DFT results

When BaPb [Cmcm] (-1.6% equibiaxial strain in (001)) is calculated with DFT-PBEsol, the cell volume per atom is 39.4 Å³ per atom.
We ran DFT-PBEsol on GdScTe2 [R-3m] (under uniaxial strain of -1.6% in the [1-100] direction) and found that its Fermi velocity averaged over the Fermi surface is 2.975 10⁵ m/s, its maximum atom-resolved spin moment is 6.681 Bohr magnetons, its total energy per atom referenced to zero strain is 0.841 meV per atom and its uniaxial stress (tension positive) is -0.675 GPa.
We ran PET-OMat-S (machine-learned potential) on LiPd2Sn [Fm-3m] and found that its G_VRH is 17.69 GPa, its VRH Young's modulus is 50.25 GPa, its elastic stiffness coefficient c11 is 107.8 GPa, its elastic stiffness coefficient c12 is 104.6 GPa, its elastic stiffness coefficient c44 is 51.61 GPa and its Hill-averaged Poisson ratio is 0.421.
When ordered Sn0.2Si0.8C [R3m] (under uniaxial strain of +1.5% in the [11-20] direction) is calculated with PET-OMat-S (machine-learned potential), the cell volume per atom is 11.7 Å³ per atom.
When Bi3V3N8 [Pm] (under uniaxial strain of -2.4% in the [100] direction) is calculated with DFT-HSE06, the theoretical Eg^dir is 1.385 eV.
When C3Si2 [R3m] (+0.5% equibiaxial strain in (0001)) is calculated with PET-OMAD-S (machine-learned potential), the total energy per atom referenced to zero strain is 0.865 meV per atom and the mean biaxial stress (tension positive) is 2.840 GPa.
We ran DFT-PBEsol on hexagonal Pd2Ge [P-62m] (+4.5% biaxial (10-10) strain at constant perpendicular cell length) and found that its average nearest-neighbor distance ⟨dNN⟩ is 2.565 Å, its shortest Ge–neighbor distance in the first coordination shell is 2.510 Å and its longest Ge bond length in the first coordination shell is 2.886 Å.
When unstrained TiOCl (Pmmn) is measured, the volume is 17.06 Å³/atom (diffraction). When titanium(III) oxychloride [Pmmn] (-3% equibiaxial strain in (001)) is calculated with rVV10, the cell volume per atom is 16.1 Å³ per atom.